First-principles data

1. Fe<sub>2</sub>Ni<sub>3</sub> (space group R-3m): LDA density of states within about 0.4 eV of the Fermi energy 1.315 states/eV per atom, spin polarization P close to the Fermi level -43.32 %, highest spin moment of any atom 2.489 μ_B
2. RuCoAl<sub>2</sub> (space group P4/mmm), neutral vacancy on the Co sublattice (V<sub>Co</sub>), 32-atom cell: PBEsol density of states within about 0.4 eV of the Fermi energy 0.634 states/eV per atom
3. Li3Ga2 (space group R-3m), neutral Ga-on-Li antisite (next to 8 Ga and 6 Li), 35-atom cell: SCAN density of states within about 0.4 eV of the Fermi energy 0.203 states/eV per atom
4. ZrP (space group Fm-3m), neutral vacancy on the P sublattice (V<sub>P</sub>), 32-atom cell: PBEsol density of states within about 0.4 eV of the Fermi energy 0.472 states/eV per atom
5. W2AuAl5 (space group P4/mmm), neutral Al-on-W antisite (next to 8 Al and 4 Au), 32-atom cell: PBE density of states within about 0.4 eV of the Fermi energy 0.398 states/eV per atom
6. LiAl (space group I4<sub>1</sub>/amd), Ga replacing Li (Ga<sub>Li</sub>), under -0.75% of biaxial strain in the (001) plane, 1 in 16: rev-vdW-DF2 density of states within about 0.4 eV of the Fermi energy 0.181 states/eV per atom
7. fcc Ir (space group Fm-3m): PBEsol density of states within about 0.4 eV of the Fermi energy 0.942 states/eV per atom, intraband plasma frequency ω<sub>p</sub> (isotropic average) 10.68 eV, bulk resistivity × MFP, directional mean 3.679 10⁻¹⁶ Ω m² [lab value: Ir (Fm-3m): product of resistivity and mean free path 3.8 10⁻¹⁶ Ω m² (film, 295 K, by Fuchs' model, Fuchs-Sondheimer fit of resistivity against thickness)]
8. PtSSe (space group P3m1): rVV10 density of states within about 0.4 eV of the Fermi energy 0.191 states/eV per atom
9. AuCr<sub>2</sub>GaO<sub>4</sub> (space group C2/m), Rh replacing Cr (Rh<sub>Cr</sub>), under -1% of biaxial strain in the (001) plane (on the ordered crystal's own axes), 12.5% Rh: r2SCAN (remark: not the ground state) density of states within about 0.4 eV of the Fermi energy 0.122 states/eV per atom, spin polarization P close to the Fermi level 16.74 %, net spin magnetic moment per cell 20.5 μ_B, highest spin moment of any atom 2.361 μ_B
10. VSeTe (space group P-6m2), neutral H at an interstitial site (H<sub>i</sub>), 24-atom cell: PBE+D3(BJ) density of states within about 0.4 eV of the Fermi energy 0.606 states/eV per atom, spin polarization P close to the Fermi level -20.74 %, net spin magnetic moment per cell 3.771 μ_B, highest spin moment of any atom 0.768 μ_B
11. LaY<sub>2</sub> (space group P-6m2): PBE density of states within about 0.4 eV of the Fermi energy 1.737 states/eV per atom
12. Ru<sub>3</sub>TiAl<sub>2</sub> (space group P-3m1): PBEsol density of states within about 0.4 eV of the Fermi energy 0.599 states/eV per atom, Voigt–Reuss–Hill shear modulus 112.6 GPa, E<sub>Hill</sub> 289.8 GPa, highest zone-center phonon frequency of the computed cell 351.9 cm⁻¹, intraband plasma frequency ω<sub>p</sub> (isotropic average) 4.476 eV, ab-plane unscreened plasma frequency 4.625 eV
13. orthorhombic AgCuAs2Te2 (space group Pmn2_1): rev-vdW-DF2 density of states within about 0.4 eV of the Fermi energy 0.246 states/eV per atom
14. Ir3Te2Se4 (space group Cm): AM05 density of states within about 0.4 eV of the Fermi energy 0.247 states/eV per atom
15. TaSn<sub>2</sub>S<sub>5</sub>Se (space group P3m1): PBE density of states within about 0.4 eV of the Fermi energy 0.223 states/eV per atom
16. BaMg<sub>4</sub>Si<sub>3</sub> (space group P4/mmm): vdW-DF density of states within about 0.4 eV of the Fermi energy 0.145 states/eV per atom